DFT-PBE predicts that TiPt3 (space group P63/mmc) has a shear modulus of elasticity of 91.1 GPa and an elastic modulus (E) of 242 GPa. DFT-PBE gives K2MgIrO6 (space group Fm-3m) a net spin moment of 0.00 μB/atom. DFT-HSE06 gives LiSrPdH3 (space group P63/mmc) a calculated energy band gap of 1.97 eV. DFT-r2SCAN gives potassium yttrium tetrafluoride (space group Cmcm) a D_calc of 2.86 g/cm3 and a cohesive energy Ec of 5.36 eV per atom. Experimentally, KYF4 (trigonal, P31) has a density of 3.49 g/cm³ (300 K). r2SCAN+U predicts that Li2VIO7 (space group P-1) has a shear modulus of elasticity of 22 GPa and an elastic modulus (E) of 57 GPa. DFT-HSE06 predicts that LiCuO (space group F-43m) has a calculated energy band gap of 0.40 eV. DFT-r2SCAN predicts that Mn4RuAu (space group P4/mmm) has a V/N of 14.7 Å³/atom. DFT-PBE gives CaCo2 (space group Fd-3m) a V/N of 15.7 Å³/atom. r2SCAN+D4 predicts that LiAgTe2F10 (space group P-1) has an enthalpy of formation of -2.25 eV per atom. r2SCAN+rVV10 predicts that Eu4As2O (space group I4/mmm) has a V/N of 25.1 Å³/atom. When Eu4As2O (I4/mmm) is measured, the volume is 26.57 Å³/atom (diffraction). DFT-r2SCAN gives MnCo4P (space group Cmcm) a formation energy ΔEcp relative to the most competing phases of 112 meV/atom and a density of states at the Fermi level of 0.58 per eV per atom. r2SCAN+rVV10 gives metatelluric acid (space group P21) an enthalpy of formation of -1.05 eV per atom.